Calculated properties

Crystal  Space group  Case  expt.  Theory  Volume per atom [A^3/atom]
rhombohedral KBi2O4  #155  -  -  r2SCAN+rVV10  20.8
cubic TlBiF6  #225  -  -  DFT (r2SCAN)  26.0
CrAsO4  P21/c  -  -  DFT (r2SCAN)  9.5
double perovskite Ca2FeWO6  -  -  -  r2SCAN+U  11.6
Co4Ga3Ge  R3  -  -  DFT (r2SCAN)  12.2
cubic BaAg6O8  #225  -  -  DFT (r2SCAN)  17.3
hexagonal Zr6CoSb2  #189  -  -  DFT (r2SCAN)  21.2
monoclinic CuCo2F6  #12  -  -  r2SCAN+U  11.4
tetragonal MgZnGeSe4  #82  -  -  r2SCAN+rVV10  25.5
Rh2CuSi  P4/mmm  -  -  DFT (r2SCAN)  12.6
orthorhombic Be(BF4)F  #62  -  -  DFT (r2SCAN)  10.9
orthorhombic K2CuSb  #63  -  -  r2SCAN+rVV10  31.7
orthorhombic KVMoO6  #62  -  -  DFT (r2SCAN)  14.3
tetragonal Sr2FePtO6  #99  -  -  r2SCAN+U  12.2
rhombohedral Hf3Al4C6  #166  -  -  DFT (r2SCAN)  11.9
triclinic Zr2NbI6  #2  -  -  r2SCAN+D4  34.4
monoclinic TlCdVO4  #8  -  -  DFT (r2SCAN)  19.2
hexagonal NdPdSn  #189  -  -  DFT (PBE)  23.4
La2SbI2  P-3m1  -  -  r2SCAN+D4  40.0
monoclinic Cs2Hg2I5Br  #5  spin polarization neglected  -  DFT (r2SCAN)  56.0
hexagonal Li6BiH2I  #194  -  -  r2SCAN+rVV10  15.6
rhombohedral BiAs9Te6  #160  -  -  r2SCAN+rVV10  26.0
tetragonal antimony sulphoiodide  #109  -  SbSI (Pnma): volume = 29.73 Å³/atom (diffraction)  DFT (r2SCAN)  36.3
orthorhombic bismuth tellurium bromide  #62  -  -  r2SCAN+rVV10  33.5